Fe₄Ti₂O₉ (space group P1, no. 1) | r²SCAN+U | shear modulus: 73 GPa | Young's modulus E: 195 GPa
Dy₃Ir₇B₂ (space group R3̄m, no. 166) | r2SCAN meta-GGA | shear modulus: 85 GPa | Young's modulus E: 227 GPa
NiRhF₆ (space group R3̄, no. 148) | r²SCAN+U | shear modulus: 34 GPa | Young's modulus E: 82 GPa
Ti₅Si₄ (space group P4₁2₁2, no. 92) | r2SCAN meta-GGA | shear modulus: 102 GPa | Young's modulus E: 250 GPa [expt.: Young's modulus = 241 GPa (polycrystal, nanoindentation at 50 mN)]
Zr₂Mn₃Ni (space group P6₃/mmc, no. 194) | r2SCAN meta-GGA | shear modulus: 77 GPa | Young's modulus E: 187 GPa
NiPdSi2 (space group P21/m) | r2SCAN meta-GGA | shear modulus: 74 GPa | Young's modulus E: 193 GPa
rock-salt ScS (space group Fm-3m) | r2SCAN meta-GGA | shear modulus: 58.9 GPa | Young's modulus E: 149 GPa
YAlTeO₆ (space group P3̄1c, no. 163) | r²SCAN+rVV10 | shear modulus: 87 GPa | Young's modulus E: 223 GPa
orthorhombic perovskite TmFeO₃ | r²SCAN+U | shear modulus: 94 GPa | Young's modulus E: 243 GPa
Ba₃Mn₂O₈ (space group R3̄m, no. 166) | r²SCAN+U | shear modulus: 35 GPa | Young's modulus E: 91 GPa
CdInAsS (space group R3m, no. 160) | r2SCAN meta-GGA | shear modulus: 23 GPa | Young's modulus E: 62 GPa
Zr₅Al₃N (space group P6₃/mcm, no. 193) | DFT-LDA | shear modulus: 75 GPa | Young's modulus E: 188 GPa
Ce₃As₂N₂ (space group R3̄m, no. 166) | r2SCAN meta-GGA | shear modulus: 47 GPa | Young's modulus E: 122 GPa
Zr₃CuN (space group Cmcm, no. 63) | r2SCAN meta-GGA | shear modulus: 74.5 GPa | Young's modulus E: 192 GPa
Mn₅Al (space group P3̄m1, no. 164) | r2SCAN meta-GGA | shear modulus: 57 GPa | Young's modulus E: 138 GPa
pyrite CuS₂ | r2SCAN meta-GGA | shear modulus: 37 GPa | Young's modulus E: 98 GPa